Computed values

compound & space group & case & method & remark & highest Γ-point phonon frequency [1/cm] & measured \\
\hline
anatase O2Ti & I41/amd, no. 141 & -2.4% axial strain in the [001] direction & GGA-PBEsol & without LO-TO splitting & 608 & unstrained O2Ti (anatase, I41/amd): highest zone-centre phonon 639 cm⁻¹ (powder, Raman) \\
Pb2AlNbO6 & P4/mmm & - & MACE-MPA-0 (machine-learned potential) & without LO-TO splitting & 655 & - \\
CdAl2S4 & Fd-3m & on the lattice of ZnAl2S4 & GGA-PBEsol & without LO-TO splitting & 493 & unstrained CdAl2S4 (I-4): highest zone-centre phonon 446.9 cm⁻¹ (single crystal, Raman scattering at room temperature) \\
ordered Sn0.125Si0.875C & P3m1, no. 156 & - & GGA-PBE & without LO-TO splitting & 918 & - \\
GaN & P-6m2, no. 187 & - & DFT-LDA & doubtful: it relaxed to a cell whose proportions differ from the given one's by over 8%; without LO-TO splitting & 785 & GaN (F-43m): highest zone-centre phonon 552 cm⁻¹ \\
ordered AlP0.5As0.5 & R3m, no. 160 & - & MACE-MPA-0 (machine-learned potential) & without LO-TO splitting & 396 & - \\
hexagonal close-packed Ru & - & biaxially strained by -1.5% in the (10-10) plane & GFN1-xTB (tight binding) & without LO-TO splitting & 232 & - \\
hexagonal WC & P-6m2 & - & PET-MAD-S 1.6 (machine-learned potential) & without LO-TO splitting & 591 & - \\
CsRbSnCl6 & F-43m & - & SevenNet-l3i5 (machine-learned potential) & without LO-TO splitting & 274 & - \\
tetragonal BaTiO3 & P4mm & - & GGA-PBEsol & without LO-TO splitting & 523 & highest zone-centre phonon 515 cm⁻¹ (single crystal, Raman) \\
AuCuAl2 & P-3m1 & - & GGA-PBE & without LO-TO splitting & 258 & - \\
Ba2NbO6Ti & P4/mmm, no. 123 & at a pressure of 5 GPa & GGA-PBEsol & without LO-TO splitting & 634 & - \\
ordered Hf0.75Zr0.25Se2 & P-42m, no. 111 & - & SevenNet-l3i5 (machine-learned potential) & without LO-TO splitting & 222 & - \\
Al4InN6Sc & Cm, no. 8 & - & MACE-MPA-0 (machine-learned potential) & without LO-TO splitting & 742 & - \\
AlB5N3P3 & Amm2 & - & GFN1-xTB (tight binding) & doubtful: it relaxed to a cell whose proportions differ from the given one's by over 8%; without LO-TO splitting & 1170 & - \\
C4Si2TaW & P3m1, no. 156 & - & PET-OMat-S (machine-learned potential) & without LO-TO splitting & 762 & - \\
rock-salt NV & - & - & GGA-PBEsol & without LO-TO splitting & 393 & - \\
CrLa2O4 & I4/mmm, no. 139 & - & PET-OMat-S (machine-learned potential) & without LO-TO splitting & 696 & - \\
Al2BiLuO6 & Fm-3m, no. 225 & - & GGA-PBEsol & without LO-TO splitting & 848 & - \\
chalcopyrite CuGaSe2 & - & +1% axial strain in the [110] direction & GGA-PBEsol & without LO-TO splitting & 242 & unstrained CuGaSe2 (I-42d): highest zone-centre phonon 257 cm⁻¹ (polarised infrared reflectivity) \\
CdHg5Te6 & C2 & - & MACE-MPA-0 (machine-learned potential) & without LO-TO splitting & 171 & - \\
SrScGeH & P-6m2 & - & PET-OMat-S+D3(BJ) (machine-learned potential) & without LO-TO splitting & 822 & - \\
AgF5Li4 & R-3m, no. 166 & - & PET-MAD-S 1.6 (machine-learned potential) & without LO-TO splitting & 610 & - \\
GaInN4Y2 & R3m, no. 160 & in the unit cell of Y2ScInN4 & GGA-PBEsol & without LO-TO splitting & 566 & - \\
W3C & Pnma & - & PET-OMat-S (machine-learned potential) & without LO-TO splitting & 605 & - \\
ordered Sc0.5In0.5N & R-3m, no. 166 & biaxially strained by +0.75% in the (0001) plane & AM05 & without LO-TO splitting & 564 & - \\
AsGaInP & R3m, no. 160 & - & GGA-PBE & without LO-TO splitting & 304 & - \\
ordered SnSe0.5S1.5 & - & sheet & GGA-PBE & without LO-TO splitting & 328 & - \\
O3Re & P6322, no. 182 & biaxially strained by +3% in the (0001) plane & GGA-PBEsol & without LO-TO splitting & 879 & - \\
AsIMg2 & R3m, no. 160 & - & PBE+D3(BJ) & without LO-TO splitting & 349 & - \\
ordered In0.5Ga0.5N & Pmc21, no. 26 & +1.5% axial strain in the [010] direction & GGA-PBEsol & without LO-TO splitting & 642 & - \\
S2W & - & sheet & GGA-PBE & without LO-TO splitting & 422 & - \\